Calculated properties

optB88-vdW run on tetragonal Li3PS4 in I-42m, uniaxial strain ∥ [110]: +2% (remark: doubtful) finished: conduction-band effective mass = 1.14 m₀
DFT (r2SCAN) run on tetragonal LaNbO4 in P-4m2, using the YNbO4 cell parameters finished: conduction-band effective mass = 0.76 m₀
DFT (LDA) run on 3R-MoSe2 finished: conduction-band effective mass = 0.53 m₀; vs measured: MoSe2 (P63/mmc): electron mass 0.8 m_e (monolayer)
DFT (LDA) run on monoclinic SnGeSi2O8 in C2/m finished: conduction-band effective mass = 0.31 m₀
GLLB-SC run on Si in I-43m finished: conduction-band effective mass = 0.52 m₀; vs measured: Si (Fd-3m): electron mass 0.26 mₑ (a conductivity mass)
DFT (r2SCAN) run on Li5F3Cl2 in R-3m, at 6 GPa finished: conduction-band effective mass = 0.77 m₀
DFT-PBEsol run on GeSi2O6 in C222, on the lattice of SnSi2O6 finished: conduction-band effective mass = 0.50 m₀
PBE+D3(BJ) run on monoclinic MoSeS in C2/m, +1% equibiaxial strain in (100) (remark: doubtful) finished: conduction-band effective mass = 0.64 m₀
DFT-PBE run on YIn2GaO6 in P-6m2 finished: conduction-band effective mass = 0.21 m₀
PW91 run on tetragonal Pb2ZrSnO6 in I4mm finished: conduction-band effective mass = 0.33 m₀
SCAN run on TaVO5 in Pmn21 (remark: doubtful) finished: conduction-band effective mass = 2.19 m₀
revPBE run on rhombohedral AlF3 in R-3c, using the RhF3 cell parameters finished: conduction-band effective mass = 0.54 m₀
r²SCAN+D3(BJ) run on rhombohedral ZnGeCl6 in R-3 finished: conduction-band effective mass = 0.58 m₀
rev-vdW-DF2 run on monoclinic W2Mo2Se7Te in Pm, +0.75% equibiaxial strain in (100) (remark: doubtful) finished: conduction-band effective mass = 0.67 m₀
DFT-PBEsol run on orthorhombic Cs2Pb2Br3I3 in Pmmm, pressure: 2 GPa finished: conduction-band effective mass = 0.12 m₀
DFT-PBE run on orthorhombic La2NiO4 in Fmmm finished: conduction-band effective mass = 0.59 m₀
GLLB-SC run on HfZrS4, two-dimensional (2D) nanosheet, +2% in-plane uniaxial strain perpendicular to the shortest lattice vector (remark: doubtful) finished: conduction-band effective mass = 0.51 m₀
DFT-PBE run on Li8GeO6 in P63cm finished: conduction-band effective mass = 0.62 m₀
DFT (r2SCAN) run on Ba2SnZrO6 in P4/mmm finished: conduction-band effective mass = 0.33 m₀
DFT-PBE run on orthorhombic Sn2BiTaO6 in Pmm2 (remark: doubtful) finished: conduction-band effective mass = 0.66 m₀
DFT-PBEsol run on BaLa2ZrO6 in P21/c, -2% uniaxial strain along [010] finished: conduction-band effective mass = 0.65 m₀
DFT-PBEsol run on monoclinic AlGaS3 in C2/m finished: conduction-band effective mass = 0.60 m₀
DFT-PBE run on WS3 in P4/ncc finished: conduction-band effective mass = 0.64 m₀
DFT-PBE run on tetragonal NaReO4 in I41/a finished: conduction-band effective mass = 3.02 m₀
GLLB-SC run on hexagonal TiSiC2 in P63mc, uniaxial strain ∥ [1-100]: -4.5% finished: conduction-band effective mass = 0.50 m₀
DFT (LDA) run on rhombohedral SnC3Si in R3m, pressure: 4 GPa finished: conduction-band effective mass = 0.23 m₀
DFT (LDA) run on trigonal NaAgCl2 in P-3m1 finished: conduction-band effective mass = 0.37 m₀
DFT (r2SCAN) run on cubic CaPbCrNbO6 in F-43m finished: conduction-band effective mass = 0.64 m₀
DFT (LDA) run on trigonal Sn4S7Se in P3m1 finished: conduction-band effective mass = 0.35 m₀
DFT-PBEsol run on K2SnWO6 in Fm-3m finished: conduction-band effective mass = 0.34 m₀
vdW-DF-cx run on orthorhombic SrIn2Se4 in Cccm finished: conduction-band effective mass = 0.20 m₀
DFT (LDA) run on ferroelectric LiTaO3 in R3c, -1% uniaxial strain along [11-20] (remark: doubtful) finished: conduction-band effective mass = 0.92 m₀